crystal & space group & system & measured & method & remark & result \\
\hline
GeSnO$_{3}$ & Pm$\bar{3}$m & - & - & TM & - & atomic volume 13.1 Å³/atom \\
Co$_{5}$Cu$_{2}$Al$_{7}$ intermetallic & P4/mmm & - & - & MACE-MPA-0 (machine-learned potential) & - & stiffness matrix element C44 115.5 GPa; Poisson's ratio (Voigt–Reuss–Hill average) 0.284; polycrystalline longitudinal elastic wave velocity v$_{l}$ 6.848 km/s; v$_{t}$ (polycrystal) 3.759 km/s; elastic-constant Debye temperature T$_{D}$ 545.5 K \\
ordered Cd$_{0.25}$Zn$_{0.75}$S$_{0.75}$Se$_{0.25}$ & Amm2 & - & - & PET-MAD-S 1.6 (machine-learned potential) & - & atomic volume 21.7 Å³/atom \\
zinc lead tin sulfide (Zn$_{2}$Pb$_{3}$SnS$_{6}$) & P3m1 & in the Cd$_{2}$Pb$_{3}$SnS$_{6}$ lattice & - & PBEsol & - & hole effective mass (harmonic mean over directions) 0.500 m₀ \\
Sc5Ag4Li & P4/mmm & - & - & r2SCAN+D3(BJ) & - & atomic volume 19.7 Å³/atom \\
HfNbIr$_{6}$ intermetallic & Fm$\bar{3}$m & - & - & r2SCAN & - & DOS within ~0.2 eV of E$_{F}$ 0.483 states/eV per atom \\
cesium cadmium indium chloride (Cs$_{4}$CdIn$_{2}$Cl$_{12}$) & R$\bar{3}$m & in the Cs$_{4}$CdBi$_{2}$Cl$_{12}$ lattice & - & MS0 & doubtful & hole effective mass (harmonic mean over directions) 2.400 m₀ \\
zirconium vanadium rhenium germanide (Zr$_{2}$VReGe$_{2}$) & P$\bar{4}$m2 & - & - & LDA & - & atomic volume 16.2 Å³/atom \\
BaSrH2Br4 & P1 & P1 order with 50% unlike pairs & - & LDA & doubtful: it includes the strain energy of another functional's geometry & formation energy from the elements -1.99 eV/atom \\
Cd$_{7}$S$_{5}$Se$_{2}$ & C2/m & - & - & HSE06 & - & computed band gap 0.69 eV \\
Zr2Nb2Cr6CoNi & P2/m & - & - & MACE-MPA-0 (machine-learned potential) & - & lowest ω$_{opt}$(Γ) (< 0 if imaginary) 83.09 cm⁻¹ \\
CaMg3La2Ni4 & C222 & - & - & PBEsol & - & formation energy from the elements -0.13 eV/atom \\
HAlSeO$_{5}$ & C2/c & in the HAlSO$_{5}$ lattice & - & DSH & - & computed direct band gap 8.002 eV \\
gold lead phosphide (AuPb$_{4}$P$_{2}$) & C2/m & - & - & HSE06 & - & DOS within ~0.2 eV of E$_{F}$ 0.274 states/eV per atom \\
C$_{14}$H$_{14}$B$_{2}$N$_{2}$O$_{12}$Pt & P$\bar{1}$ & external pressure of 6 GPa & - & r2SCAN+D3(BJ) & - & relative volume variation -17.25 % \\
cadmium gallium bismuth oxide (Cd$_{2}$GaBiO$_{6}$) & R3 & - & - & HSE06 & - & formation energy from the elements -1.18 eV/atom \\
ZnTe & F-43m & +3.6% shear strain between [110] and [001] & unstrained ZnTe (zinc blende, F-43m): band gap = 2.25 eV & HSE06 & - & computed band gap 2.02 eV \\
Ti$_{3}$NbFe$_{2}$ intermetallic & P4/mmm & - & - & r2SCAN & - & unit cell dimension a 2.955 Å; cell parameter along the c axis 9.843 Å; theoretical density 6.729 g cm⁻³; mean NN distance 2.599 Å \\
manganese molybdenum nitride (Mn$_{2}$MoN) & R3m & - & - & HSE06 & - & total magnetic moment per atom 1.27 μB per atom \\
TaNb$_{2}$Co$_{8}$Al intermetallic & R3m & - & - & SCAN & - & DOS within ~0.4 eV of E$_{F}$ 0.906 states/eV per atom; spin polarisation in the vicinity of the Fermi level -2.77 %; maximum atom-resolved spin moment 1.311 Bohr magnetons \\
In$_{4}$NSb$_{3}$ & R3m & - & - & r2SCAN & - & unit cell dimension a 4.376 Å; cell parameter along the c axis 43.45 Å; theoretical density 5.797 g cm⁻³; mean NN distance 2.587 Å; minimum first-shell distance around Sb 2.759 Å; largest Sb–ligand distance in the first coordination shell 2.858 Å \\
scandium iron oxide (ScFeO$_{3}$) & P4mm & - & - & r2SCAN0 & - & total magnetic moment per atom 0.00 μB per atom \\
Sc$_{6}$Bi$_{2}$SbTe$_{3}$ & C2/m & biaxially strained by -4.5% in the (001) plane & - & r2SCAN & - & unit cell dimension a 6.953 Å; b-axis length 12.01 Å; cell parameter along the c axis 7.530 Å; theoretical density 6.618 g cm⁻³; mean NN distance 2.894 Å; minimum first-shell distance around Bi 2.924 Å \\
ordered Mg$_{0.5}$Hg$_{0.5}$Te & Pmn2$_{1}$ & uniaxial [010] strain of +1.5% & - & HSE06 & - & computed band gap 1.30 eV \\
BiSF & P3m1 & - & - & LDA (VWN) & doubtful: it includes the strain energy of another functional's geometry & energy difference ΔE with respect to the Pnma phase 70.82 meV/atom \\
monoclinic Ca2LaRuO6 & C2/m, No. 12 & - & - & r2SCAN & - & hole effective mass (harmonic mean over directions) 3.200 m₀; maximum atom-resolved spin moment 2.120 Bohr magnetons \\
ZrMn$_{2}$Zn$_{3}$ intermetallic & P4/mmm & biaxially strained by -1% in the (001) plane & - & PBEsol & - & atomic volume 14.6 Å³/atom \\
ordered Hf$_{0.5}$Zr$_{0.5}$CoB$_{3}$ & C2/m & - & - & r2SCAN & - & theoretical density 8.162 g cm⁻³; mean NN distance 1.962 Å; unit cell dimension a 17.83 Å; b-axis length 3.321 Å; cell parameter along the c axis 6.219 Å; angle between the a and c axes of the conventional cell 90.00 degrees \\
HfRu$_{5}$Al$_{4}$ intermetallic & P4/mmm & external pressure of 5 GPa & - & r2SCAN & - & unit cell dimension a 3.037 Å; cell parameter along the c axis 14.88 Å; theoretical density 9.580 g cm⁻³; mean NN distance 2.601 Å; avg. NN distance at the Hf site (8 neighbors) 2.696 Å \\
ReB2 & P63/mmc & - & ReB2 (hexagonal ReB2, P63/mmc): bulk modulus = 360 GPa (synchrotron powder XRD in diamond anvil cell) & PET-OMAD-S (machine-learned potential) & - & B$_{0}$ 321 GPa \\
AgGaTe2 & I-42d & - & formation enthalpy = -140.2 kJ/mol & rSCAN & doubtful: it includes the strain energy of another functional's geometry & formation energy from the elements -0.35 eV/atom \\
Co$_{2}$Ni$_{3}$Pt$_{5}$Cu$_{6}$ intermetallic & P1 & P1 site ordering, fraction of unlike pairs = 47% & - & HSE06 & - & total magnetic moment per atom 0.51 μB per atom \\